Calculated properties

r2SCAN gives monoclinic Hf4Pt2In5 in P2/m an average volume per atom of 21.0 A^3/atom.
SCAN+rVV10 gives tetragonal YMn2Ga2 in I4/mmm (remark: not the ground state; doubtful) an average volume per atom of 18.2 A^3/atom.
PET-OMat-S (machine-learned potential) gives rhombohedral BaLa2Ir in R-3m an average volume per atom of 41.1 A^3/atom.
optB88-vdW predicts that FeCl2 in R-3m has an average volume per atom of 21.0 A^3/atom. Experimentally, it has a volume of 21.91 Å³/atom (diffraction).
PBEsol gives tetragonal AgCd2AlS4 in I-42m an average volume per atom of 22.7 A^3/atom.
r2SCAN gives infinite-layer SrCuO2 in P4/mmm (-2.4% isotropic strain within the (100) plane) an average volume per atom of 12.7 A^3/atom.
r2SCAN gives rhombohedral strontium silicofluoride (SrSiF6) in R-3 an average volume per atom of 13.7 A^3/atom.
mBEEF gives scheelite-type barium tungsten oxide (-1.2% uniaxial deformation along [001]) an average volume per atom of 17.2 A^3/atom.
HSEsol predicts that TiNbGaC in P-6m2 has an average volume per atom of 13.5 A^3/atom.
WC gives V2Cu in Fmmm (+2.4% biaxial strain in the (001) plane) an average volume per atom of 12.8 A^3/atom.
PBEsol gives hexagonal trinickel carbide (Ni3C) in P6322 an average volume per atom of 9.5 A^3/atom.
PBEsol gives MnCN2 in R-3m an average volume per atom of 10.9 A^3/atom.
r2SCAN predicts that monoclinic Ba2SiSSe3 in P21/m has an average volume per atom of 30.2 A^3/atom.
PET-MAD-S 1.6 (machine-learned potential) gives hexagonal SrLa2Cu3Ag3 in P-62m (-1.6% uniaxial deformation along [11-20]) an average volume per atom of 23.1 A^3/atom.
PET-OMat-S (machine-learned potential) gives monoclinic MgGa2Se3Te in C2 an average volume per atom of 28.1 A^3/atom.
PBEsol gives monoclinic YAgSe2 in C2/m an average volume per atom of 24.8 A^3/atom.
PBEsol gives tetragonal Zr2CrAu in P4/mmm an average volume per atom of 17.8 A^3/atom.
r2SCAN predicts that TiNi4In3 in I4/mmm has an average volume per atom of 14.6 A^3/atom.
r²SCAN+D3(BJ) gives 1T-vanadium(IV) sulfide an average volume per atom of 16.8 A^3/atom.
GFN1-xTB (tight binding) gives rhombohedral Zr2Ti5C3N4 in R3m (+1.2% isotropic strain within the (0001) plane) an average volume per atom of 10.1 A^3/atom.
LDA gives tetragonal SrCrPO2 in P4/mmm (external pressure of 4 GPa) an average volume per atom of 13.0 A^3/atom.
rVV10 predicts that triclinic C11H24Cl6Al2Te2 in P-1 has an average volume per atom of 12.9 A^3/atom.
SevenNet-l3i5 (machine-learned potential) predicts that tetragonal Mo5W4Al in P4/mmm has an average volume per atom of 15.9 A^3/atom.
PBEsol gives hexagonal CaAuBi in P63/mmc (external pressure of 4 GPa) an average volume per atom of 24.3 A^3/atom. In the lab, CaAuBi (F-43m) at ambient pressure shows a volume of 26.80 Å³/atom (diffraction).
r²SCAN+rVV10 predicts that α-tungsten(VI) chloride (external pressure of 3 GPa) has an average volume per atom of 21.9 A^3/atom. Measurements on WCl6 (R-3) at ambient pressure find a volume of 25.50 Å³/atom (diffraction).
r²SCAN+rVV10 gives trigonal Al2TeSe in P3m1 an average volume per atom of 28.1 A^3/atom.
PBEsol predicts that K4Sn4As2BiSb in I4mm has an average volume per atom of 34.9 A^3/atom.
PET-OMat-S (machine-learned potential) predicts that orthorhombic Mg3Zn2S2Te3 in Imm2 has an average volume per atom of 27.9 A^3/atom.
HSE06+D3(BJ) gives C10H6Cl2AuI4N2 in P-1 an average volume per atom of 17.4 A^3/atom.
MS2 gives hexagonal titanium(III) nitride (TiN) in P-6m2 an average volume per atom of 9.8 A^3/atom. In the lab, TiN (Fm-3m) shows a volume of 9.49 Å³/atom (diffraction).
HISS gives hexagonal vanadium digermanide (VGe2) in P6222 an average volume per atom of 13.9 A^3/atom.
PBEsol predicts that orthorhombic ScRu2BP in Cmcm has an average volume per atom of 13.9 A^3/atom.